ε-InSe (P-6m2), sheet, 3 layers by HSE06 → calculated minimum direct band gap 1.535 eV; vs measured: InSe (P-6m2): optical gap 1.9 eV (film, 2 layers, 300 K, photoluminescence)
ordered GaAs₀.₂₅P₀.₂₅Sb₀.₅ (Pm, #6), neutral P on the Ga site (site 1 of 4), 32-atom supercell, referenced to the pure elements by PBE → energy of formation 1.83 eV
ordered InTe₀.₅Se₀.₅ (R3m, #160), nanosheet, layer number N = 1 by r²SCAN (remark: doubtful) → electron affinity 4.03 eV
AgMg₂Sn₂ (I4₁/amd, #141) by PBEsol → atomic volume 23.1 Å^3/atom
CHfNZr (Pmn2₁, #31) by PBEsol → calculated bandgap 0.00 eV
1T-PtSe2 (P-3m1), neutral Se vacancy, under -2% of biaxial strain in the (0001) plane, 27-atom cell, Se-rich by SevenNet-0 (machine-learned potential) (remark: doubtful: it includes the strain energy of another functional's geometry) → energy of formation 0.39 eV
FeS₄Ti₂ (001) surface (C2/m, #12), 5.0 Å thin film by LDA (remark: doubtful) → mean nearest-neighbour distance 2.225 Å, film thickness t from the outermost nuclear positions 4.402 Å, min. internuclear distance 2.195 Å
ordered Sn₀.₅Ge₀.₅ (I4̄m2, #119) by r²SCAN+SOC → density of electronic states g(E) within roughly 0.4 eV on either side of the Fermi level 0.401 states/eV per atom
Al₂Ti (100) surface (Cmmm, #65), 3.9 Å thin film by PBE → work function φ 3.79 eV
WMoN (I41md) by PBEsol → formation energy from the elements -0.34 eV atom⁻¹
NiAs-type zirconium monotelluride (112̄0) surface, 7.5 Å thin film by PBE → surface energy σ 0.81 J m⁻²
BiI₆Sb (R3, #146), nanosheet, thickness of 2 layers by HSE06@PBE → calculated minimum direct band gap 2.869 eV
InGaAl2O6 (R3), Sn substituting for Al (site 2 of 2), 1 in 8 by PBEsol → length of lattice vector a 5.102 Å, c-axis length 13.50 Å, mean dopant–neighbour distance over the 6 closest atoms 2.121 Å, per-atom volume change ΔV/V_0 3.243 %
AgNiSn2 (P-3m1), (10-10) surface, 14.3 Å film by PBE → mean nearest-neighbour distance 2.626 Å, film thickness t from the outermost nuclear positions 12.95 Å, min. internuclear distance 2.564 Å
pyrite-type NiS2 (Pa-3), (110) surface, 3.9 Å film by PBEsol → surface energy σ 0.74 J m⁻²
Al₂CoNi₂Ti (010) surface (Amm2, #38), 6.1 Å thin film by r²SCAN (remark: doubtful: the cell's symmetry or starting geometry may have kept it from a lower structure) → density of electronic states g(E) within roughly 0.2 eV on either side of the Fermi level 0.770 states/eV per atom
AuInPdSn (112̄0) surface (P3m1, #156), 8.4 Å thin film by PBEsol → density of electronic states g(E) within roughly 0.2 eV on either side of the Fermi level 0.516 states/eV per atom
α-Al2O3 (R-3c), neutral O vacancy, 40-atom cell by PBE → mean radial shift ⟨Δr⟩ of the defect's first neighbours (negative if inward) -0.041 Å, largest atomic shift in the host crystal 0.108 Å
ordered Hf₀.₂Ti₀.₂Zr₀.₆N (Imm2, #44) by PBEsol → density of electronic states g(E) within roughly 0.4 eV on either side of the Fermi level 0.348 states/eV per atom, energy relative to the composition-weighted average of Hf₂Zr₃N₅ and Ti₂Zr₃N₅ in their Immm forms 3.194 meV/atom
2H-tungsten diselenide, neutral Se vacancy, 24-atom host supercell, W-rich regime by LDA (remark: doubtful: it includes the strain energy of another functional's geometry) → energy of formation 2.56 eV
titanium nitride (I4/mmm, #139) by PBEsol → length of lattice vector a 2.975 Å, c-axis length 4.203 Å, calculated density 5.523 g/cc, mean nearest-neighbour distance 2.102 Å, average distance from N to its 6 nearest neighbors 2.103 Å; vs measured: TiN (cubic, Fm-3m): density 5.4 g/cm³ (293 K)
ordered Sn₀.₅Ge₁.₅SiN₄ (Pm, #6), Ga incorporated on the Ge sublattice (site 2 of 3), on 1 of 6 sublattice sites by PBEsol+D3 (remark: doubtful: the moment doesn't fit the electron count, so bands are partly filled on this k-mesh) → total spin magnetic moment of the cell 0.579 Bohr magnetons, largest local spin magnetic moment μ_spin 0.070 Bohr magnetons
δ′-dititanium nitride (I4₁/amd, #141), neutral interstitial H, 30-atom host supercell, Ti-rich regime by MACE-MPA-0 (machine-learned potential) → energy of formation -0.81 eV
PbSnTe₂ (010) surface (C2/m, #12), 6.9 Å thin film by PBE → work function φ 4.35 eV